Calculated properties

crystal & space group & case & functional & remark & result & experiment \\
\hline
gallium monophosphide (GaP) & - & under biaxial strain of -2% in the (001) plane & HSE06@PBE & - & computed E$_{gap}$ 2.09 eV & unstrained GaP (F-43m): band gap 2.26 eV (300 K) \\
rhombohedral ordered In$_{0.75}$Al$_{0.25}$P & R3m & under biaxial strain of +2% in the (0001) plane & PBE+D4 & - & computed direct gap E$_g$,dir 0.941 eV & In0.75Al0.25P (alloy, P63mc): band gap 2.05 eV (nanostructure, 300 K, cathodoluminescence) \\
hexagonal MoSnSe$_4$ & P$\bar{6}$m2 & constrained to the MoReSe$_4$ lattice & rev-vdW-DF2 & - & nearest-neighbor distance averaged over all atoms 2.652 Å; average distance from the Sn site to its 6 nearest neighbors 2.777 Å & - \\
orthorhombic MnFeCo$_2$Ni$_4$ & Pmm2 & under biaxial strain of +2.25% in the (001) plane & MACE-MPA-0 (machine-learned potential) & - & ΔE vs. the undeformed cell 6.870 meV atom⁻¹; average of the two in-plane principal stresses (tension taken as positive) 4.101 GPa & - \\
rhombohedral PtNi$_3$Sn$_4$ & R3m & - & r²SCAN & - & electronic DOS in a window of about ±0.2 eV centered on the Fermi energy 0.368 states/eV per atom & - \\
rhombohedral SnSi$_6$C$_7$ & R3m & - & PBEsol & - & computed direct gap E$_g$,dir 2.214 eV & - \\
wurtzite beryllium monosulfide & P6$_3$mc & - & PBE & - & computed direct gap E$_g$,dir 5.093 eV & - \\
orthorhombic vanadium(IV) sulfide (VS$_2$) & Imma & - & r²SCAN & - & electronic DOS in a window of about ±0.2 eV centered on the Fermi energy 0.269 states/eV per atom; spin polarization P close to the Fermi level 100 %; maximum site-projected spin moment 1.095 Bohr magnetons & - \\
trigonal ScGe$_2$SbTe$_5$ & P3m1 & -0.8% uniaxial strain parallel to [1$\bar{1}$00] & rev-vdW-DF2 & - & a-axis length 4.191 Å; lattice parameter c 17.10 Å; mass per unit volume 6.034 g/cm3; nearest-neighbor distance averaged over all atoms 2.921 Å; minimum first-shell distance around Sb 2.964 Å; maximum first-shell Sb–neighbour separation r$_{max}$ 3.263 Å & - \\
rhombohedral Na$_3$SbSeS$_3$ & R3m & - & r²SCAN & - & cell volume per atom 24.0 Å3/atom & - \\
trigonal CdMg$_3$S$_2$Se$_2$ & P3m1 & P = 8 GPa & RPBE & - & C$_{33}$ 93.56 GPa; C$_{44}$ 10.31 GPa & - \\
HfSnSe$_2$Te$_2$ & - & two-dimensional structure, -1.5% equibiaxial in-plane strain & r²SCAN & doubtful & workfunction 5.42 eV & - \\
WSeS & P-6m2 & - & LDA & - & computed E$_{gap}$ 0.54 eV & WSeS (P3m1): optical gap 1.9 eV (film, 1 layer, 0 K, photoluminescence) \\
rhombohedral InGaPAs & R3m & under biaxial strain of -1% in the (0001) plane & PBE & - & ΔE vs. the undeformed cell 2.228 meV atom⁻¹; average of the two in-plane principal stresses (tension taken as positive) -1.381 GPa & - \\
Th & Im-3m & - & r²SCAN & - & electronic DOS in a window of about ±0.2 eV centered on the Fermi energy 1.447 states/eV per atom; ⟨v$_F$⟩ 5.284 10⁵ m/s; ΔE vs. FCC 156.2 meV atom⁻¹ & - \\
tetragonal CoNi$_2$Si$_6$ & I4/mmm & - & r²SCAN & doubtful: it includes the strain energy of another functional's geometry & formation energy -0.41 eV/atom & - \\
MgCoTi2O6 & #146 & - & LDA+U & - & computed E$_{gap}$ 2.60 eV & - \\
Bi$_2$SeTe$_2$ & - & two-dimensional structure & r²SCAN & - & valence band maximum below the vacuum level 5.58 eV & - \\
hcp elemental iron & P6$_3$/mmc & - & MEAM (force field) & - & K$_0$ 174 GPa & Fe (bcc, Im-3m): bulk modulus 172 GPa \\
rhombohedral La$_2$FeAlO$_6$ & R$\bar{3}$ & under biaxial strain of +3% in the (0001) plane & vdW-DF-cx & - & magnetization M 0.49 μB per atom & - \\
monoclinic InLiO & C2/m & P = 4 GPa & rev-vdW-DF2 & - & electronic DOS in a window of about ±0.4 eV centered on the Fermi energy 0.139 states/eV per atom & - \\
tetragonal GaIn$_2$ & I4/mmm & - & PBE+D3 & - & cell volume per atom 24.0 Å3/atom & - \\
antiperovskite Sr$_3$PbO & Pm$\bar{3}$m & - & revPBE & doubtful & Voigt–Reuss–Hill shear modulus 31.23 GPa; VRH Young's modulus 73.47 GPa; C$_{11}$ 71.60 GPa; C$_{12}$ 20.94 GPa; C$_{44}$ 35.92 GPa; Voigt-Reuss-Hill Poisson ratio ν$_{VRH}$ 0.176 & - \\
Mg3CdO4 & Cm & - & HSE06@PBE & - & computed direct gap E$_g$,dir 2.991 eV & - \\